Calculated properties

- CoFe in Cmmm: optB88-vdW formation energy 0.01 eV/atom
- Hg6TeS2Se3 in Cm: PET-OMAD-S (machine-learned potential) (remark: without LO-TO splitting) highest zone-center phonon 290 cm-1
- SnGeO2 in R-3m: MACE-MPA-0 (machine-learned potential) formation energy -0.85 eV/atom
- β-silicon nitride in P63/m, biaxial ε∥ = -2.4%, (0001) plane: non-SCC DFTB (tight binding) (remark: without LO-TO splitting) highest zone-center phonon 1235 cm-1 [experimental value: unstrained Si3N4 (P63/m): highest zone-centre phonon = 1047 cm⁻¹ (Raman)]
- CsYMg8 in C2/m: PET-OMat-S (machine-learned potential) bulk modulus 19 GPa
- CaHfV2O8 in I-4m2: PBE+U magnetic moment 0.00 μB/atom
- VReSe2S2, 2D sheet, uniaxially strained in-plane by -0.5%, normal to a shortest lattice vector: DFT (PBE) (remark: doubtful) ionization potential 5.35 eV
- Ge3HfO8 in Immm, uniaxial strain ∥ [010]: -0.75%: PET-MAD-S 1.6 (machine-learned potential) volume 10.1 Å³/atom